Simulation summary

formula  symmetry  functional  result  measured
V2CrRh  P4/mmm  r²SCAN  nearest neighbours (V–Cr) 2.53 Å; nearest neighbours (V–Rh) 2.62 Å  -
SnMnCs2Cl6  Fm-3m  HSE06  sizes of the largest moments within atomic spheres (Mn) 4.46 μB  -
Ca2SrBaTe4  P2/m  r2SCAN+rVV10  gap slope with pressure -67.8 meV/GPa; calculated gap slope with log volume 2.56 eV; calculated least direct gap slope with log volume 2.55 eV; hydrostatic bulk modulus 37.8 GPa  -
BaCu2Se2  Fddd  r²SCAN  volume 23 Å³ per atom  BaCu2Se2 (Pnma): volume 21.75 Å³/atom (diffraction)
HfKH2Cl8  P-1  r2SCAN+rVV10  electron mass (at 3° from a) 6.2 m_e  -
C6H18Si2Te  C2/c  r2SCAN+rVV10  electron mass (at 13° from the normal to the bc plane) 1.3 m_e; electron mass (along b) 1.7 m_e; electron mass (at 13° from c) 2.4 m_e  -
Mn2FeSnN  P4/mmm  r²SCAN  volume 13 Å³ per atom  -
TiHfCSe  P63mc  r²SCAN  unscreened plasma energy of free electrons 2.80 eV; least unscreened plasma energy over polarisations 2.31 eV; lowest plasmon 21.07 eV; plasmonic quality −ε1/ε2 at 633 nm 0.01; sunlight absorbed by an opaque piece 49 %; daylight through a 10 nm film 44 %  -
InCrVCl6  P312  r2SCAN+U+rVV10  electron mass (in the ab plane) 4.0 m_e; electron mass (along c) 1.9 m_e  -
Zr2NiSe6  C2/m  r2SCAN+rVV10  permittivity at 633 nm (ε1) 6.4; permittivity at 633 nm (ε2) 7.3  -
WCaF5  C2/c  HSE06  sizes of the largest moments within atomic spheres (W) 1.45 μB  -
Pb5CuSe4O12Cl4  C2/c  r²SCAN  electron effective mass 14.00 electron masses  -
Al4Pt3Sr2Ge  P-4m2  r²SCAN  states at the Fermi level per eV per atom of its element (Sr 4d) 0.54; states at the Fermi level per eV per atom of its element (Pt 5d) 0.25; states at the Fermi level per eV per atom of its element (Al 3p) 0.53; states at the Fermi level per eV per atom of its element (Ge 4s) 0.054; states at the Fermi level per eV per atom of its element (Ge 4p) 0.22  -
Fe2CaO4  Fd-3m  r2SCAN+U  electrons per atom (filled shells, Fe 3d) 5.6; band centre from the valence band top (filled shells, Fe 3d) -5.73 eV; electrons per atom (filled shells, O 2p) 5.2; band centre from the valence band top (filled shells, O 2p) -2.45 eV  -
In2Au9Ca3  Immm  r²SCAN  field gradient Vzz (In) 4.29 ×10²¹ V/m²; field gradient's asymmetry (In) 0.93; quadrupole coupling size (In) 80.1 MHz; highest NQR line (In) 12.4 MHz  -
RhSr3Sb2  Pnma  r2SCAN+rVV10  volume 31 Å³ per atom  -
C6H11N7O4  P-1  r2SCAN+rVV10  distance to the next valence band 0.60 eV  -
Ti4HfS8  R-3m  r²SCAN  volume 19 Å³ per atom  -
Al4InRhY  P4/mmm  r²SCAN  plasma frequency 4.71 eV; rms Fermi velocity 8.04 ×10⁵ m/s; resistivity times mean free path 18.6 ×10⁻¹⁶ Ω m²; lowest plasma frequency 3.38 eV; highest plasma frequency 5.25 eV; resistivity times mean free path along best axis 15.2 ×10⁻¹⁶ Ω m²  -
Mo5KO13  P21  HSE06  calculated least direct gap 0.74 eV  -
HfNiIrAl  F-43m  r²SCAN  absorption of a small sphere in water (400 to 700 nm) 12 μm²/μm³; absorption of a small sphere in water (700 to 1350 nm) 7.2 μm²/μm³  -
Cu6RhNi  P4/mmm  r²SCAN  states at the Fermi level per eV per atom of its element (Ni 3d) 1.16; states at the Fermi level per eV per atom of its element (Rh 4d) 1.38; states at the Fermi level per eV per atom of its element (Cu 3d) 0.28  -
SnSc2Se4  C2/m  r2SCAN+rVV10 shifted to the HSE06 gap  calculated onset above band gap 0.79 eV; onset of direct absorption at 10 per μm 2.25 eV; direct absorption at 589 nm 6.6 per μm; efficiency of an ideal solar cell 0.5 μm thick by direct absorption 9.7 %  -
AlPdNb  Cmcm  r²SCAN  states at the Fermi level per eV per atom of its element (Nb 4d) 0.88; states at the Fermi level per eV per atom of its element (Pd 4d) 0.25; states at the Fermi level per eV per atom of its element (Al 3p) 0.28  -
Be3Pt4Nb  P4/mmm  r²SCAN  reflectance (450 nm) 52 %; reflectance (550 nm) 55 %; reflectance (633 nm) 58 %; reflectance (650 nm) 59 %  -
Zr5O2N5  Cm  r²SCAN  bulk modulus 236 GPa  -
AgZnPdF6  C2/c  r2SCAN shifted to the HSE06 gap  calculated onset above band gap 0.06 eV; onset of direct absorption at 10 per μm 2.01 eV; direct absorption at 589 nm 25 per μm; efficiency of an ideal solar cell 0.5 μm thick by direct absorption 25.4 %  -
Pt4Pd3W2  C2/m  r²SCAN  states at Fermi level with spin-orbit coupling 0.41 per eV per atom  -
Y2Te4SO14  P-1  r²SCAN  formation energy -1.9 eV per atom  -
Y2Cs3Br9  R-3c  r2SCAN+rVV10  shear modulus 7.8 GPa; Young's modulus 20.3 GPa; Poisson ratio 0.29; density 4.26 g/cm³; hydrostatic bulk modulus 16.2 GPa; universal anisotropy index 0.53  -
Mg2YLa5  I4/mmm  r²SCAN  mean Bader charge (La) 0.22 e; mean Bader charge (Y) -0.06 e; mean Bader charge (Mg) -0.53 e  -
K3U2ZrS6  C2/m  r2SCAN+rVV10  volume 25 Å³ per atom  -